Simulation summary

compound; space group; case; observed; theory; remark; result
Ag2BaS2; I4/mmm; -; Ag2BaS2 (P-3m1): volume = 23.97 Å³/atom (diffraction); r2SCAN+rVV10; -; cell volume per atom 22.3 A^3/atom
CaCu4O4Sr; I-4m2; no spin; -; r²SCAN; -; cell volume per atom 13.9 A^3/atom
Cl6NaU2; P-3; -; -; r2SCAN+U; the magnetic order is undecided; net magnetic moment μ 0.78 μ_B/atom
Bi2O3; Pnma; -; Bi2O3 (P21/c): band gap = 2.8 eV (approximate); r2SCAN+D4; -; calculated bandgap energy 2.26 eV
Be3(AsO4)2·2H2O; C2/c; -; -; r2SCAN+rVV10; -; formation energy -1.81 eV atom⁻¹
KS2Sm; R-3m; -; -; HSE06; 4f levels left out; calculated bandgap energy 3.07 eV
C2HPN2; Cm; -; -; r2SCAN+D4; -; net magnetic moment μ 0.00 μ_B/atom
O2V; Pmn2_1; -; O2V (monoclinic, P21/c): band gap = 0.7 eV (low-temperature semiconducting phase); r2SCAN+U; -; calculated bandgap energy 0.52 eV
F4Li2Mn; Fd-3m; -; -; r2SCAN+U; -; cell volume per atom 10.7 A^3/atom
ZnGe2As2; I41/amd; -; -; HSE06; -; calculated bandgap energy 0.00 eV
Li2V8O5N5; P-6m2; -; -; r²SCAN; -; "density 5.68 g/cc; energy above the lowest-energy combination of other phases 33 meV atom⁻¹; cohesion energy 5.84 eV atom⁻¹; total density of states (TDOS) at E_F 0.14 per eV per atom"
MgZrF6; Fm-3m; -; -; PBE0; -; formation energy -3.89 eV atom⁻¹
Cl3PbRb; Amm2; -; -; r2SCAN+rVV10; -; cell volume per atom 29.1 A^3/atom
MgC2N4H2; P-4; -; -; PBE; -; net magnetic moment μ 0.00 μ_B/atom
Na6P4O10·4H2O; P-1; -; -; G0W0 from r2SCAN; -; calculated difference between the direct and fundamental G0W0 band gaps without excitonic effects 0.00 eV
SrCdSi; P63/mmc; -; -; r²SCAN; -; bulk elastic modulus 47 GPa
Cr2VN3; R-3m; -; -; PBE; -; net magnetic moment μ 0.00 μ_B/atom
Mg2Pt; I4/mcm; -; -; r²SCAN; -; net magnetic moment μ 0.00 μ_B/atom
Ba2IrH5; P4/nmm; -; -; PBE; -; calculated E_g (direct) 0.34 eV
Ba2HSb; P4/nmm; -; -; r2SCAN+rVV10; -; "density 5.21 g/cc; energy above the lowest-energy combination of other phases -34 meV atom⁻¹; cohesion energy 3.52 eV atom⁻¹"
FNTi; Pmmn; -; -; r2SCAN+rVV10; -; cell volume per atom 11.4 A^3/atom
Br6Se3W; R-3; -; -; HSE06; -; calculated bandgap energy 0.94 eV
Br2ClV; Fddd; -; -; r2SCAN+U+rVV10; -; cell volume per atom 26.3 A^3/atom
Cs2NiSe4; C2/m; -; -; r2SCAN+rVV10; -; formation energy -0.83 eV atom⁻¹